DFT results

Calculations on ordered Mg0.5Cd0.5S [R-3m] (under biaxial strain of +0.75% in the (0001) plane) with PBE0@PBE yield a calculated Eg of 2.99 eV.

With DFT (PBEsol), we obtain for BaH2 [Pnma] an a-axis lattice constant of 6.632 angstrom, a lattice parameter b of 4.110 angstrom, a lattice parameter c of 7.702 angstrom, a crystallographic density Dx of 4.408 g/cm³ and a mean nearest-neighbour distance of 2.625 angstrom. In experiments on it, a = 6.81, b = 4.168, c = 7.87 Å (powder X-ray diffraction, on the paper's own axes) and the density is 4.21 g/cm³ (298 K).

With RPBE, we obtain for a 2D form of GeSb2Se2Te2 (biaxial strain ε∥ = -1.5%) (remark: doubtful) an EA of 4.92 eV.

With PET-MAD-S 1.6 (machine-learned potential), we obtain for WSnAl2O8 [Cm] an incompressibility of 173 GPa.

Calculations on Al2InGaO6 [P-6m2] with DFT (r2SCAN) yield a calculated Eg of 2.60 eV.

With PET-OMat-S (machine-learned potential), we obtain for WMo2N3 [P-6m2] a G_VRH of 130.9 GPa, an E_VRH of 349.3 GPa, an elastic stiffness c11 of 555.6 GPa, an elastic stiffness c12 of 200.1 GPa, an elastic stiffness c13 of 263.2 GPa and an elastic stiffness c33 of 594.9 GPa.

Calculations on PtSnTe4 [P2/m] with rev-vdW-DF2 yield an enthalpy of formation of -0.26 eV per atom.

Calculations on Fe19Sm2Lu3B6 [P6/mmm] with DFT (PBE) yield an atomic volume of 12.5 Å³/atom.

With SevenNet-l3i5 (machine-learned potential), we obtain for LiGa [Fd-3m] a lowest zone-center optical phonon frequency (negative if imaginary) of 109.7 cm⁻¹.

With RPBE, we obtain for GaBAsSb [R3m] (at 1 GPa) an atomic volume of 21.0 Å³/atom.

Calculations on GeSi2C3 [P3m1] with r2SCAN+rVV10 yield an a-axis lattice constant of 2.805 angstrom, a lattice parameter c of 10.23 angstrom, a crystallographic density Dx of 3.925 g/cm³ and a mean nearest-neighbour distance of 1.810 angstrom.

Calculations on Nb4Pd3P8 [P-4m2] (at 6 GPa) with SevenNet-0 (machine-learned potential) yield an atomic volume of 15.1 Å³/atom.

Calculations on ordered Mg0.5Hg0.5Se0.75Te0.25 [Pm] with MACE-MPA-0 (machine-learned potential) yield an incompressibility of 40 GPa.

Calculations on ordered In0.25Ga0.25Al0.5N [I-4] (+1.2% axial strain in the [100] direction) with DFT (LDA) yield a lattice parameter c of 8.940 angstrom, a crystallographic density Dx of 5.305 g/cm³, a mean nearest-neighbour distance of 1.920 angstrom, a minimum first-shell coordination distance d_min of In of 2.116 angstrom, a longest In–neighbour distance in the first coordination sphere of 2.116 angstrom and an average lateral strain of -0.425 %.

Calculations on Cu2MnPbS4 [I-42m] with MACE-MPA-0 (machine-learned potential) yield a lowest zone-center optical phonon frequency (negative if imaginary) of 47.95 cm⁻¹.

With DFT (LDA), we obtain for CuNaS [P4/nmm] (under biaxial strain of +1% in the (001) plane) a hole effective mass (harmonic mean over directions) of 0.303 m₀, an elastic strain energy of 0.943 meV atom⁻¹ and an average in-plane stress (tensile positive) of 1.057 GPa.